Computed values

Compound	Space group	Case	Theory	Remark	Result	experiment
ZnSiO3	C2/m	-	MACE-MPA-0 (machine-learned potential)	-	formation energy -2.2 eV per atom	ZnSiO3 (phase not stated): formation enthalpy = -1232 kJ/mol (298 K)
ordered GeSe₀.₅Te₀.₅	R-3m, rhombohedral	-	DFT (PBE)	-	calculated band gap 0.3 eV	-
Co1 Ir2 Si6	P-3m1, trigonal	+2% uniaxial strain parallel to [1-100]	PBE+SOC	-	calculated band gap 0.0 eV	-
MoB	I41/amd	+2% uniaxial strain along [110]	DFT (PBEsol)	-	lattice constant a 3.131 Å; lattice constant c 16.80 Å; density 8.609 g/cm³; mean distance to the nearest neighbour 2.085 Å; shortest distance from Mo to its first shell of neighbours 2.296 Å; longest distance from Mo to its first shell of neighbours 2.478 Å	unstrained MoB (MoB type, I41/amd): a = 3.11 Å; unstrained MoB (α, I41/amd): density = 8.8 g/cm³
ordered MoS₁.₅Te₀.₅	P-6m2, hexagonal	P3m1 ordering, 15% unlike pairs	DFT (LDA)	doubtful: it includes the strain energy of another functional's geometry	energy relative to the P3m1 order with 20% unlike pairs 7.505 meV/atom	-
YAlO3	R32	-	DFT (PBEsol)	doubtful	hole mass (harmonic mean over directions) 1.672 m_e	-
ordered Sn₀.₂₅Si₀.₇₅O₂	C2, monoclinic	-0.5% uniaxial strain parallel to [001]	rigid-ion Morse (force field)	-	volume 15 Å³ per atom	-
Al2 Cu1	P-3m1, trigonal	-	EAM (force field)	doubtful: it relaxed to a cell whose proportions differ from the given one's by over 8%; without LO-TO splitting	highest zone-center phonon 277 cm⁻¹	-
O6 Pb2 Sn1 Zr1	I4mm, tetragonal	-	HSE03	-	calculated band gap 3.5 eV	-
zinc metastannate	C2/m, monoclinic	+1.2% uniaxial strain parallel to [010]	DFT (PBEsol)	-	longest distance from O to its first shell of neighbours 2.209 Å; mean transverse strain -0.384 %	-
Ge1 Si1 Ta1 Ti1	Pmmm, orthorhombic	(001) in-plane biaxial strain of -1%	rev-vdW-DF2	-	volume 16 Å³ per atom	-
MnRhHg2	Fm-3m	at 3 GPa	DFT (PBE)	-	density 13.53 g/cm³; mean distance to the nearest neighbour 2.814 Å; mean distance from the Hg site to its 8 nearest neighbours 2.814 Å	-
ordered Ga₀.₅Al₀.₅P₀.₅Sb₀.₅	Pmm2, orthorhombic	-	TPSS	doubtful: it includes the strain energy of another functional's geometry	formation energy -0.3 eV per atom	-
hexagonal vanadium disilicide	-	-	DFT (r2SCAN)	-	volume 13 Å³ per atom	volume = 12.82 Å³/atom (diffraction)
As2 B3 Ga2 N3	Cm, monoclinic	-	GLLB-SC	-	calculated band gap 1.0 eV	-
K2CdSiSe4	I-4	+0.5% uniaxial strain along [110]	DFT (PBE)	without LO-TO splitting	highest zone-center phonon 393 cm⁻¹	-